DFT results

Ag₃Cu₅ (space group Cm) | EAM (force field) | volume per atom: 14.3 Å³ per atom
CuFe₂Ni₂Ru (space group C2), ferromagnetic alignment | r2SCAN (remark: doubtful) | volume per atom: 11.8 Å³ per atom
PdSe₂Zr₆ (space group P6̄2m) | HSE06 | volume per atom: 19.9 Å³ per atom
MoNi₇ (space group P6̄m2) | HSE06 | volume per atom: 11.0 Å³ per atom
Ge₂IrNi₂Ti (space group P4mm) | HSE06 | volume per atom: 13.4 Å³ per atom
InNi₂Np₂ (space group P4/mbm) | PBEsol (remark: not the ground state) | volume per atom: 18.4 Å³ per atom
Rh2CoAl4 (space group P4/mmm) | HSE06 | volume per atom: 13.9 Å³ per atom
CdGe₃Se₂Te₂ (space group R3m) | r2SCAN | volume per atom: 25.7 Å³ per atom
C₂HfV₂ (space group Imm2) | PBEsol | volume per atom: 11.6 Å³ per atom
Mn₂Ni₄PdPt (space group Pmmm), biaxially strained by +2.25% in the (001) plane | PBEsol | volume per atom: 12.3 Å³ per atom
AuGe₂Pd₈ (space group C2/m), biaxially strained by -1.5% in the (001) plane | PBEsol | volume per atom: 14.7 Å³ per atom
HfTe (space group P4/nmm), +3.6% biaxial strain in the (001) plane | LDA | volume per atom: 23.2 Å³ per atom
HfMg₂N₄Zr (space group P2/m), biaxially strained by +2% in the (001) plane | PET-OMAD-S+D3(BJ) (machine-learned potential) | volume per atom: 11.3 Å³ per atom
ordered Ga₀.₅Al₀.₅N (space group P3̄m1) | r²SCAN+D3(BJ) | volume per atom: 10.4 Å³ per atom
C₅H₅Br₅ (space group P2₁/c), 2 GPa | r²SCAN+D3(BJ) | volume per atom: 14.6 Å³ per atom [measured: C5H5Br5 (P21/c) at ambient pressure: volume = 16.50 Å³/atom (150 K, diffraction)]
lead tetrafluoride (space group I4̄3m), 2 GPa | LDA (remark: doubtful) | volume per atom: 12.1 Å³ per atom [measured: PbF4 (I4/mmm) at ambient pressure: volume = 14.48 Å³/atom (diffraction)]
Se₄Sn₂Te₂Zr (space group P3̄m1) | rev-vdW-DF2 | volume per atom: 27.7 Å³ per atom
F₄Tl₂V (space group I4/mmm), biaxially strained by -2% in the (110) plane | r2SCAN | volume per atom: 16.8 Å³ per atom
dicobalt phosphide (space group I4/mmm) | PBEsol | volume per atom: 11.0 Å³ per atom [measured: Co2P (Pnma): volume = 10.92 Å³/atom (diffraction)]
SnSi2O6 (space group C222), at 5 GPa | r2SCAN | volume per atom: 15.2 Å³ per atom
chalcopyrite cadmium silicon arsenide (space group I4̄2d) | PET-OMAD-S (machine-learned potential) | volume per atom: 23.7 Å³ per atom
PbSe₃Sn₂ (space group Immm) | PBEsol | volume per atom: 27.0 Å³ per atom
MgY₂ (space group I4/mmm), biaxially strained by +0.75% in the (100) plane | r²SCAN+SOC | volume per atom: 29.9 Å³ per atom
La₃Mn₂N₃P₂ (space group I4/mmm) | PBEsol | volume per atom: 15.2 Å³ per atom